cubic SrRuO3; MACE-MPA-0 (machine-learned potential); average volume per atom 12.6 Å^3/atom [measured: SrRuO3 (Pnma): volume = 12.08 Å³/atom (diffraction)]
rhombohedral Li8HfO6 (R-3), +2.4% (11-20) biaxial strain; DFT (PBEsol); average volume per atom 9.0 Å^3/atom
orthorhombic ThMoB4 (Cmmm); SevenNet-0 (machine-learned potential); average volume per atom 11.4 Å^3/atom [measured: volume = 11.35 Å³/atom (diffraction)]
monoclinic Ti3NiSi4 (Pm), at a pressure of 7.5 GPa; optB88-vdW; average volume per atom 13.6 Å^3/atom
rhombohedral InGa4PSb4 (R3m), +3% (10-10) biaxial strain; DFT (PBEsol); average volume per atom 29.1 Å^3/atom
Cu3Au-type PtNi3; revPBE; average volume per atom 12.4 Å^3/atom
tetragonal ordered In0.8Al0.2N (I4/mmm); DFT (r2SCAN); average volume per atom 11.9 Å^3/atom
WMoAl10 (P312), +2% biaxial strain in the (0001) plane; DFT (PBEsol); average volume per atom 15.6 Å^3/atom
D022 TiAl3; PBEsol+SOC; average volume per atom 15.6 Å^3/atom
Ge5C3 (Amm2), at 5 GPa; DFT (PBE); average volume per atom 14.6 Å^3/atom
monoclinic SnHfSiO6 (P2); SevenNet-l3i5 (machine-learned potential); average volume per atom 20.5 Å^3/atom
CaF2-type CoSi2, -4.5% (001) biaxial strain; DFT (PBEsol); average volume per atom 12.2 Å^3/atom [measured: unstrained CoSi2 (Fm-3m): volume = 12.87 Å³/atom (diffraction)]